Computed values

TiCu in #187 / EAM (force field) (remark: doubtful: it relaxed to a cell whose proportions differ from the given one's by over 8%) / volume 15 Å³/atom [experimental value: TiCu (P4/mmm): volume 14.08 Å³/atom (diffraction)]
3C-silicon carbide in #216 / LDA / volume 10 Å³/atom [experimental value: volume 10.35 Å³/atom (diffraction)]
Al2PdAu in #225 / r²SCAN+rVV10 / volume 15 Å³/atom
ThCr2Si2-type BaRu2As2 in I4/mmm / r2SCAN / volume 21 Å³/atom
galena (lead sulfide), +1.5% strain applied along the [001] axis / PBEsol / volume 26 Å³/atom [experimental value: unstrained PbS (Fm-3m): volume 25.91 Å³/atom (150 K, diffraction)]
ScAl4BN6 in P3m1 / PBEsol / volume 10 Å³/atom
Th2Sn3Bi3 in #166, +1.5% strain applied along the [0001] axis / PBEsol / volume 28 Å³/atom
MoSSe in #186 / MACE-MPA-0+D3(BJ) (machine-learned potential) / volume 19 Å³/atom
Ga2AlAs3 in #119 / r2SCAN / volume 23 Å³/atom
Pd3Ni3GeSi2 in #174 / PET-OMat-S (machine-learned potential) / volume 13 Å³/atom
CdZnTe2 in P3m1 / PBEsol / volume 31 Å³/atom
Ni8Ge3Si5 in Pm, -1.5% biaxial strain in the (001) plane / PBEsol / volume 12 Å³/atom
Y2GeSiO7 in #8, +2% biaxial strain parallel to (001) / PBEsol / volume 14 Å³/atom
tetragonal bismuth ferrite, under an applied pressure of 2 GPa / rev-vdW-DF2 / volume 13 Å³/atom [experimental value: BiFeO3 (R3c) at ambient pressure: volume 12.48 Å³/atom (diffraction)]
Ba3CaMn4O12 in #155 / PBE+U / volume 12 Å³/atom
In4PSb3 in #25 / PBEsol / volume 32 Å³/atom
Dy6Gd4Si17 in #44 / PBE+U / volume 20 Å³/atom
kappa-Co3AlC in #221 / SevenNet-l3i5 (machine-learned potential) / volume 10 Å³/atom
ZnCd3S3Se in #1 / Stillinger-Weber (force field) / volume 24 Å³/atom
ZrGe3O8 in #8 / PBEsol / volume 11 Å³/atom
calcium in #229 / SevenNet-0 (machine-learned potential) / volume 42 Å³/atom [experimental value: Ca (Fm-3m): volume 43.63 Å³/atom (299 K, diffraction)]
Pb2LaNbO6 in #25, -3% strain applied along the [001] axis / PBEsol / volume 17 Å³/atom
GdPt2In7 in I4/mmm / PBE+U / volume 24 Å³/atom
NbW2Mo3 in #12 / PET-MAD-S 1.6 (machine-learned potential) / volume 16 Å³/atom
HfMo5CN5 in P3m1, -1.5% biaxial strain in the (0001) plane / PET-MAD-S 1.6 (machine-learned potential) / volume 10 Å³/atom
B2 NiMn in #221, under an applied pressure of 20 GPa / PBEsol / volume 11 Å³/atom [experimental value: NiMn (Pm-3m) at ambient pressure: volume 13.23 Å³/atom (diffraction)]
α-aluminum hydride, -1.5% biaxial strain parallel to (10-10) / PBE / volume 8 Å³/atom [experimental value: unstrained AlH3 (Pnnm): volume 9.52 Å³/atom (293 K, diffraction)]
HfZr2TiSi4 in Pm / SevenNet-0 (machine-learned potential) / volume 17 Å³/atom
YAu4Al8 in I4/mmm / PET-OMat-S (machine-learned potential) / volume 18 Å³/atom
ZrTi3Si8 in #21, +1.5% biaxial strain parallel to (001) / LDA / volume 15 Å³/atom
PtGe3Se3Te in P4/mmm, +2% uniaxial strain along [110] / r2SCAN / volume 22 Å³/atom
AgTl in #123 / LDA / volume 21 Å³/atom